DFT results

compound; space group; system; measured; method; remark; result
MgV₂O₆ (magnesium metavanadate); C2/m, monoclinic; -; -; PBE0; -; computed direct gap Eg,dir 4.816 eV
ScAlO₃ (scandium aluminate); R32, rhombohedral; indium replacing scandium, sublattice concentration 1/8; -; AM05; doubtful: it includes the strain energy of another functional's geometry; substitution energy 5.33 eV
ε-indium sulfide (0001) surface; -; 11.7 Å slab; -; GGA-PBEsol; -; IP 6.76 eV
GaIn₂P₃; Cmc2₁, orthorhombic; -; -; mBJ; -; computed energy band gap 1.80 eV
CN₂Ta₆; P-31m, trigonal; -; -; GGA-PBE; -; mean density of states in a window of roughly ±0.4 eV centred on EF 0.330 states/eV per atom
ordered In₀.₇₅Ga₀.₂₅Se; -; ultrathin sheet; -; GGA-PBEsol; -; conduction band minimum below the vacuum level 4.26 eV
ordered Ge₀.₂₅Si₀.₇₅O₂; P2/m, monoclinic; neutral oxygen vacancy (site 2 of 4), 48-atom host supercell, chemical potentials taken from the elemental phases; -; GGA-PBE; -; defect formation energy 3.96 eV
BrIS₂Sb₂; -; ultrathin sheet; -; HSEsol; -; conduction band minimum below the vacuum level 3.76 eV
GeO2; P6422; -; GeO2 (phase not stated): formation enthalpy = -551 kJ/mol (298 K); GGA-PBEsol; -; formation enthalpy -1.55 eV atom⁻¹
Al₂CS; R3m, rhombohedral; neutral oxygen interstitial defect, 28 atoms per supercell; -; GGA-PBEsol; -; "computed largest eigenvalue gap in the neighborhood of the Fermi level 0.803 eV; computed occupied-unoccupied gap 0.803 eV"
AlInNSb; R3m, rhombohedral; selenium replacing nitrogen, 14.3% Se doping; -; GGA-PBE; -; mean density of states in a window of roughly ±0.4 eV centred on EF 0.224 states/eV per atom
beta-tin (100) surface; -; 17.3 Å slab; bulk Sn (I41/amd): band gap = 0 eV (a metal, no gap); DFT-LDA; -; computed energy band gap 0.00 eV
Ta₂O₅ (tantalum pentoxide); Cmmm, orthorhombic; (010) surface plane, 6.5 Å slab; -; vdW-DF-cx; -; IP 5.50 eV
SrRuO₃ (SRO); Pnma, orthorhombic; (001) surface plane, 11.2 Å slab; SrRuO3 (perovskite, Pnma): work function = 5.2 eV; r2SCAN meta-GGA; -; work function φ 4.30 eV
CoFe₇; Im-3m, cubic; platinum replacing cobalt, sublattice concentration 1/4; -; MACE-MPA-0 (machine-learned potential); -; substitution energy -0.05 eV
GaIn₅SSe₅; Cm, monoclinic; -; -; DFT-LDA; doubtful: the gap is so narrow that the bands may be inverted; electron effective mass 0.06 mₑ
HfN₂W (11-20) surface; P-6m2, hexagonal; 5.9 Å slab; -; GGA-PBE; -; E_surf 2.35 J/m2
AgMg₂ (001) surface; I4/mmm, tetragonal; 5.0 Å slab; -; GGA-PBEsol; doubtful: the k-mesh, or the interpolation on it, may be too coarse; work function φ 3.49 eV
As₂In₅P₂Sb; I-4m2, tetragonal; -; -; PET-MAD-S 1.6 (machine-learned potential); -; lowest zone-center optical phonon frequency (negative if imaginary) 40.05 cm^-1
CoFe; -; (100) surface slab, ca. 8 Å thick; -; PBE+rVV10L; -; work function φ 4.16 eV
GaTe (gallium telluride); R3m, rhombohedral; ultrathin sheet, number of layers: 3; -; PET-OMat-S+D3(BJ) (machine-learned potential); -; cleavage energy Ecl 0.32 J/m2
SnGeO4; P21/c; (010) surface, 9.9 Å film; -; GGA-PBE; -; IP 7.56 eV
ZrTe₂ (zirconium ditelluride); P-3m1, trigonal; neutral tellurium vacancy, 27-atom supercell at -0.75% (0001) epitaxial strain; -; DFT-LDA; -; mean density of states in a window of roughly ±0.4 eV centred on EF 0.440 states/eV per atom
cristobalite-type boron arsenate; I-4, tetragonal; neutral antisite boron on the arsenic sublattice, 30 atoms per supercell; -; GGA-PBEsol; -; "net spin magnetization integrated over the cell 2 Bohr magnetons; highest spin magnetic moment among all atomic sites 0.315 Bohr magnetons"
NiGa2S4; -; sheet; -; PBEsol+U; -; highest spin magnetic moment among all atomic sites 1.576 Bohr magnetons
N₅Sb₃ (001) surface; Cmcm, orthorhombic; 5.2 Å slab; -; GGA-PBE; doubtful: it includes the strain energy of another functional's geometry; E_surf 1.52 J/m2
chalcopyrite zinc germanium arsenide (110) surface; I-42d, tetragonal; 8.1 Å slab; -; GGA-PBE; -; E_surf 0.57 J/m2
SrFe₂As₂ (Sr-122); I4/mmm, tetragonal; -; -; BLYP; doubtful; mean density of states in a window of roughly ±0.4 eV centred on EF 0.748 states/eV per atom
Na₃AsS₄ (sodium thioarsenate); I-43m, cubic; -; -; GGA-PBEsol; -; "unit-cell parameter a 6.987 Å; ρ 2.650 g/cm3; average distance from each atom to its closest neighbor 2.443 Å; minimum nearest-neighbour distance 2.194 Å"
trigonal Te; P3121; (0001) surface, 17.9 Å film; Te (P3121): work function = 4.95 eV; HSE06 hybrid DFT; -; work function φ 5.38 eV
Al₅Cu₃Ir; Imm2, orthorhombic; -; -; GGA-PBE; doubtful: the k-mesh, or the interpolation on it, may be too coarse; mean density of states in a window of roughly ±0.2 eV centred on EF 0.342 states/eV per atom
PtTe (10-10) surface; P6₃/mmc, hexagonal; 11.0 Å slab; -; PET-OMat-S (machine-learned potential); -; E_surf 0.31 J/m2